DFT-PBEsol predicts that rhombohedral lead bismuth titanium oxide PbBi2TiO6 (No. 146) ((0001) plane strained biaxially by +2%) has an atomic volume of 15.0 Å³/atom.

PBE+D4 gives trigonal S (elemental sulfur) (No. 152) ((11-20) plane strained biaxially by +2.4%) an atomic volume of 23.3 Å³/atom. Experimentally, unstrained S (Fddd) has a volume of 25.76 Å³/atom (298 K, diffraction).

PET-OMAD-S (machine-learned potential) gives tetragonal lead titanium tin oxide PbTi2SnO6 (No. 99) ((110) plane strained biaxially by +0.75%) an atomic volume of 12.9 Å³/atom.

DFT-r2SCAN predicts that trigonal magnesium zinc oxide MgZn3O4 (No. 156) ((0001) plane strained biaxially by -1%) has an atomic volume of 11.7 Å³/atom.

PET-OMat-S (machine-learned potential) gives Nb2CN (P3m1) an atomic volume of 11.1 Å³/atom.

PET-OMat-S (machine-learned potential) gives trigonal Zn3S2Te (No. 156) an atomic volume of 23.2 Å³/atom.

PET-OMAD-S (machine-learned potential) predicts that monoclinic indium gallium aluminum arsenide InGa2AlAs4 (No. 8) has an atomic volume of 24.1 Å³/atom.

DFT-PBE predicts that monoclinic Hg5ZnSSe5 (No. 6) has an atomic volume of 28.8 Å³/atom.

SevenNet-0 (machine-learned potential) predicts that monoclinic InP3O9 (indium metaphosphate) (No. 9) ((001) plane strained biaxially by -0.8%) has an atomic volume of 13.8 Å³/atom. Measurements on unstrained InP3O9 (Cc) find a volume of 13.12 Å³/atom (diffraction).

DFT-PBEsol gives monoclinic Nb2NAsO (No. 10) (at p = 2 GPa) an atomic volume of 17.7 Å³/atom.

PET-OMat-S+D3(BJ) (machine-learned potential) predicts that trigonal zinc indium sulfide Zn3In2S6 (No. 156) (+0.75% uniaxial deformation along [1-100]) has an atomic volume of 21.5 Å³/atom. In experiments on unstrained Zn3In2S6 (P3m1), the volume is 22.29 Å³/atom (diffraction).

DFT-PBE predicts that rock-salt TiN (Fm-3m) (+0.8% biaxial strain in the (111) plane) has an atomic volume of 9.7 Å³/atom. When unstrained TiN (Fm-3m) is measured, the volume is 9.51 Å³/atom (diffraction).

DFT-r2SCAN gives trigonal In2AsSb (No. 156) an atomic volume of 31.8 Å³/atom.

MEAM (force field) gives MnFeNi6 (Fm-3m) (-0.75% biaxial strain in the (001) plane) an atomic volume of 11.2 Å³/atom.

SevenNet-0 (machine-learned potential) gives hexagonal intermetallic FeCo9 (No. 187) (+1.5% uniaxial deformation along [1-100]) an atomic volume of 10.9 Å³/atom.

Stillinger-Weber (force field) predicts that wurtzite GaN (P63mc) (at 12 GPa) has an atomic volume of 10.9 Å³/atom. In experiments on GaN (P63mc) at ambient pressure, the volume is 11.52 Å³/atom (diffraction).

RPBE gives zinc-blende SnGe an atomic volume of 31.1 Å³/atom.

DFT-PBEsol gives tetragonal calcium zirconium indium nitride Ca3Zr3In2N2 (No. 115) an atomic volume of 19.7 Å³/atom.

PET-OMAD-S (machine-learned potential) gives B1 lanthanum monophosphide ((001) plane strained biaxially by -1.5%) an atomic volume of 26.3 Å³/atom. Experiment gives unstrained LaP (Fm-3m) a volume of 27.34 Å³/atom (diffraction).

DFT-PBE gives trigonal hafnium zirconium aluminum carbide Hf3Zr3Al6C10 (No. 156) (at p = 2.5 GPa) an atomic volume of 12.0 Å³/atom.

DFT-PBE predicts that orthorhombic Sn2NF4Cl (No. 47) has an atomic volume of 21.4 Å³/atom.

DFT-PBEsol gives rhombohedral scandium titanium carbide ScTiC2 (No. 166) (+2% uniaxial deformation along [0001]) an atomic volume of 11.1 Å³/atom.

revPBE predicts that trigonal GaAlCO (No. 156) (+3.6% uniaxial deformation along [0001]) has an atomic volume of 12.9 Å³/atom.

PET-OMat-S (machine-learned potential) gives cubic cesium tribromogermanate an atomic volume of 35.5 Å³/atom.